## epsilon-InSe in P-6m2
PBE+D3(BJ) results
unit cell dimension a: 4.024 Å
lattice constant c: 16.56 Å
theoretical density: 5.543 g/cm3
mean nearest-neighbour distance: 2.655 Å
minimum first-shell distance around Se: 2.655 Å
longest Se–neighbour distance in the first coordination sphere: 2.656 Å
measured: a = 4.005, c = 16.64 Å (X-ray diffraction); InSe (phase not stated): density = 5560 kg/m³

## Ti2NbN3 in P-3m1, -1.2% biaxial strain parallel to (0001)
PBE results
unit cell dimension a: 2.998 Å
lattice constant c: 7.614 Å
theoretical density: 6.461 g/cm3
mean nearest-neighbour distance: 2.129 Å
minimum first-shell distance around N: 2.111 Å
longest N–neighbour distance in the first coordination sphere: 2.206 Å

## HfZrNbN3 in Imm2, +0.8% biaxial strain parallel to (001)
PBE results
unit cell dimension a: 3.220 Å
cell parameter along the b axis: 4.534 Å
lattice constant c: 9.561 Å
theoretical density: 9.627 g/cm3
mean nearest-neighbour distance: 2.247 Å
minimum first-shell distance around Hf: 2.222 Å

## Ag3CuNi2Sn2 in P-4m2
PBEsol results
unit cell dimension a: 4.176 Å
lattice constant c: 7.059 Å
theoretical density: 10.01 g/cm3
mean nearest-neighbour distance: 2.706 Å
minimum first-shell distance around Sn: 2.678 Å
longest Sn–neighbour distance in the first coordination sphere: 3.363 Å

## W2Mo2S3Se5 in P3m1, +0.75% biaxial strain parallel to (0001)
PBE+D3(BJ) results
unit cell dimension a: 3.253 Å
lattice constant c: 24.90 Å
theoretical density: 7.647 g/cm3
mean nearest-neighbour distance: 2.474 Å
minimum first-shell distance around Mo: 2.414 Å
longest Mo–neighbour distance in the first coordination sphere: 2.530 Å

## Cu3Au-type MnPt3, ferromagnetically ordered
PBEsol results
unit cell dimension a: 3.876 Å
theoretical density: 18.25 g/cm3
mean nearest-neighbour distance: 2.741 Å
measured: MnPt3 (cP4, Pm-3m): a = 3.9 Å

## Rb2K4Ni2O5 in P42/mnm
PBE+U results
unit cell dimension a: 6.741 Å
lattice constant c: 11.86 Å

## AgCuSnSe3 in Cm, -0.75% uniaxial deformation along [100]
PBEsol results
unit cell dimension a: 13.50 Å
cell parameter along the b axis: 4.152 Å
lattice constant c: 5.835 Å
theoretical density: 5.900 g/cm3
mean nearest-neighbour distance: 2.446 Å
minimum first-shell distance around Cu: 2.372 Å

## Hf3Ru3BiAs2 in P3, +1.5% biaxial strain parallel to (0001)
PBEsol results
unit cell dimension a: 6.817 Å
lattice constant c: 3.864 Å
theoretical density: 12.79 g/cm3
mean nearest-neighbour distance: 2.619 Å
minimum first-shell distance around As: 2.534 Å
longest As–neighbour distance in the first coordination sphere: 2.742 Å

## Cd3Hg3Zn2Se8 in Cmm2
PBEsol results
unit cell dimension a: 8.466 Å
cell parameter along the b axis: 8.467 Å
lattice constant c: 11.97 Å
theoretical density: 6.587 g/cm3
mean nearest-neighbour distance: 2.526 Å
minimum first-shell distance around Zn: 2.457 Å

## NbMoSSe3 in P3m1
r²SCAN+rVV10 results
unit cell dimension a: 3.353 Å
lattice constant c: 25.61 Å
theoretical density: 6.096 g/cm3
mean nearest-neighbour distance: 2.524 Å

## TiW2CN2 in P3m1, external pressure of 2 GPa
r2SCAN results
unit cell dimension a: 3.090 Å
lattice constant c: 17.54 Å
theoretical density: 10.43 g/cm3
mean nearest-neighbour distance: 1.950 Å
⟨d_NN⟩ (Ti site, 4-fold coordination): 1.946 Å

## TiVFe2 in P4/mmm
PBEsol results
unit cell dimension a: 2.865 Å
lattice constant c: 5.791 Å
theoretical density: 7.356 g/cm3
mean nearest-neighbour distance: 2.473 Å
minimum first-shell distance around Ti: 2.524 Å
longest Ti–neighbour distance in the first coordination sphere: 2.524 Å

## MgZn2O3 in Imm2, -0.8% biaxial strain in the (001) plane
PBEsol results
unit cell dimension a: 3.210 Å
cell parameter along the b axis: 9.592 Å
lattice constant c: 4.584 Å
theoretical density: 4.778 g/cm3
mean nearest-neighbour distance: 1.965 Å
minimum first-shell distance around Mg: 1.958 Å

## Ti3Nb2CN4 in R3m
PBEsol results
unit cell dimension a: 3.017 Å
lattice constant c: 37.70 Å
theoretical density: 6.662 g/cm3
mean nearest-neighbour distance: 2.136 Å
minimum first-shell distance around N: 2.096 Å
longest N–neighbour distance in the first coordination sphere: 2.194 Å

## indium(III) sulfide in I41/amd, -0.5% biaxial strain parallel to (001)
LDA results
unit cell dimension a: 7.529 Å
lattice constant c: 32.43 Å
theoretical density: 4.709 g/cm3
mean nearest-neighbour distance: 2.493 Å
minimum first-shell distance around In: 2.453 Å
longest In–neighbour distance in the first coordination sphere: 2.660 Å
measured: unstrained In2S3 (I41/amd): a = 7.607, c = 32.301 Å (80 K, high-resolution powder XRD), density = 4.63 g/cm³

## MgZnMn3O8 in P63mc
PBE+U results
unit cell dimension a: 5.845 Å
lattice constant c: 9.344 Å

## 2H-copper gallium oxide
PBEsol results
unit cell dimension a: 2.971 Å
lattice constant c: 11.41 Å
theoretical density: 6.297 g/cm3
mean nearest-neighbour distance: 1.878 Å
minimum first-shell distance around O: 1.840 Å
longest O–neighbour distance in the first coordination sphere: 1.991 Å
measured: CuGaO2 (R-3m): density = 6.034 g/cm³ (X-ray)

## orthorhombic indium monosulfide
PBEsol results
unit cell dimension a: 4.383 Å
cell parameter along the b axis: 10.68 Å
lattice constant c: 3.949 Å
theoretical density: 5.279 g/cm3
mean nearest-neighbour distance: 2.516 Å
measured: a = 4.451, b = 10.65, c = 3.946 Å (orthorhombic, single crystal, 275 K, single-crystal X-ray diffraction, on the paper's own axes), density = 5.18 g/cm³

## NiCu3 in R-3m
PBEsol results
unit cell dimension a: 2.495 Å
lattice constant c: 24.58 Å
theoretical density: 9.373 g/cm3
mean nearest-neighbour distance: 2.485 Å
minimum first-shell distance around Ni: 2.481 Å
longest Ni–neighbour distance in the first coordination sphere: 2.495 Å

## VIr5Ag2B2 in P4/mbm
PBE results
unit cell dimension a: 9.685 Å
lattice constant c: 2.876 Å

## trigonal Te in P3121, -1.5% biaxial strain in the (0001) plane
PBE+D3(BJ) results
unit cell dimension a: 4.232 Å
lattice constant c: 6.027 Å
theoretical density: 6.800 g/cm3
mean nearest-neighbour distance: 2.945 Å
minimum first-shell distance around Te: 2.945 Å
longest Te–neighbour distance in the first coordination sphere: 2.945 Å
measured: unstrained Te (hexagonal-rhombohedral, P3121): density = 6.25 g/cm³; unstrained Te (selenium type, hexagonal, P3121): a = 4.457, c = 5.929 Å

## PdNi3Si4 in Amm2
PBEsol results
unit cell dimension a: 3.294 Å
cell parameter along the b axis: 6.117 Å
lattice constant c: 9.534 Å
theoretical density: 6.826 g/cm3
mean nearest-neighbour distance: 2.345 Å

## ReWS2Se2 in P3m1, external pressure of 1.5 GPa
PBE+D3(BJ) results
unit cell dimension a: 3.170 Å
lattice constant c: 12.30 Å
theoretical density: 9.182 g/cm3
mean nearest-neighbour distance: 2.438 Å
minimum first-shell distance around W: 2.401 Å
longest W–neighbour distance in the first coordination sphere: 2.526 Å